Simulation summary

Within PBE+D3(BJ), the (11$\bar{2}$0) face of LiBSe$_2$ in P3m1 (3.5 Å film) is found to have a calculated smallest direct gap of 2.503 eV.

An ultrathin sheet of α-vanadia (1 layer) was studied in r2SCAN+rVV10, where its calculated smallest direct gap equals 2.756 eV. In the lab, bulk V2O5 (Pmmn) shows a smallest direct gap of 2.3 eV (powder, diffuse reflectance).

The (010) face of Sc$_2$GaN$_3$ in Immm (4.5 Å film) was studied in PBE, where its calculated smallest direct gap equals 1.461 eV.

Within MS2, the (11$\bar{2}$0) face of CaCd$_2$As$_2$ in P$\bar{3}$m1 (4.5 Å film) is found to have a calculated smallest direct gap of 1.186 eV.

The (110) face of zincblende aluminum arsenide in F$\bar{4}$3m (10.1 Å film) was studied in RPBE, where its calculated smallest direct gap equals 1.333 eV. As measured, bulk AlAs (zincblende, F-43m) has a smallest direct gap of 3.14 eV (300 K, transmission).

Within HSE06, the (11$\bar{2}$0) face of CdHgTe$_2$ in P3m1 (11.7 Å film) is found to have a calculated smallest direct gap of 1.508 eV.

The (010) face of Ga$_3$P$_2$As in Imm2 (17.5 Å film) was studied in PBEsol, where its calculated smallest direct gap equals 1.377 eV.

Within PBE, CdPdO$_2$ in Pmna is found to have a calculated smallest direct gap of 0.955 eV.

Within LDA, an ultrathin sheet of Hf$_3$S$_4$Se$_2$ in Cm (2 layers) is found to have a calculated smallest direct gap of 0.769 eV.

An ultrathin sheet of beta-indium monoselenide (1 layer) was studied in HSE06@PBE, where its calculated smallest direct gap equals 2.374 eV. When bulk InSe (P63/mmc) is measured, the band gap is 1.28 eV.

Within HSE06@PBE, the (001) face of α-PbO2-type germanium oxide (4.8 Å film) is found to have a calculated smallest direct gap of 5.298 eV. As measured, bulk GeO2 (rutile, P42/mnm) has a band gap of 4.68 eV (10 K, optical absorption).

The (10-10) surface of wurtzite InSb in P63mc (16.2 Å film) was studied in LDA, where its calculated smallest direct gap equals 0.214 eV. As measured, bulk InSb (zincblende, F-43m) has a band gap of 0.17 eV (300 K).

Within r2SCAN, Zn3S2Se in Imm2 is found to have a calculated smallest direct gap of 2.323 eV.

HfSiO$_4$ (hafnium orthosilicate) in Cmmm was studied in HSE06@PBE, where its calculated smallest direct gap equals 3.700 eV.

An ultrathin sheet of β-magnesium dichloride (1 layer) was studied in LDA, where its calculated smallest direct gap equals 5.818 eV. Measurements on bulk MgCl2 (R-3m) find a band gap of 9.2 eV.

Within HSE06@PBE, a slab cut parallel to the (10$\bar{1}$0) plane of Mg$_2$ZnO$_3$ (about 10 Å thick ({211} on the underlying cubic axes), with Ca for the outermost Mg) is found to have a calculated smallest direct gap of 2.128 eV.

Within r2SCAN, a slab cut parallel to the (010) plane of ZrO$_2$ (zirconium oxide) (about 10 Å thick) is found to have a calculated smallest direct gap of 3.828 eV.

Within LDA, an ultrathin sheet of In$_2$SeS in R3m (4 layers) is found to have a calculated smallest direct gap of 0.576 eV.

Within HSE06@PBE, the (110) face of tetragonal silicon disulfide (14.0 Å film) is found to have a calculated smallest direct gap of 3.634 eV.

An ultrathin sheet of Ge$_3$H (with Br for the outermost H) was studied in HSE06, where its calculated smallest direct gap equals 0.961 eV.

Within PBE, the (100) surface of β-Ga2O3 in C2/m (6.1 Å film) is found to have a calculated smallest direct gap of 2.086 eV. Experiment gives bulk Ga2O3 (β, C2/m) a smallest direct gap of 4.9 eV (ARPES).

Within LDA, W$_2$Te$_3$S in Cm is found to have a calculated smallest direct gap of 1.001 eV.

The (100) surface plane of LiNO2 in Imm2, #44 (9.9 Å thick film) was studied in PBE, where its calculated smallest direct gap equals 2.685 eV.

The (010) face of Na$_3$Ag$_2$Cl$_5$ in Immm (11.0 Å film) was studied in PBE0+D3(BJ), where its calculated smallest direct gap equals 4.355 eV.